First-principles data

rock-salt ScN (Fm-3m), +4.5% biaxial strain in the (001) plane, other dimensions held by GGA-PBE (remark: without LO-TO splitting) => highest zone-center phonon frequency 284 cm⁻¹ [observed: ScN (Fm-3m): highest zone-centre phonon = 340.7 cm⁻¹ (film, spectroscopic ellipsometry)]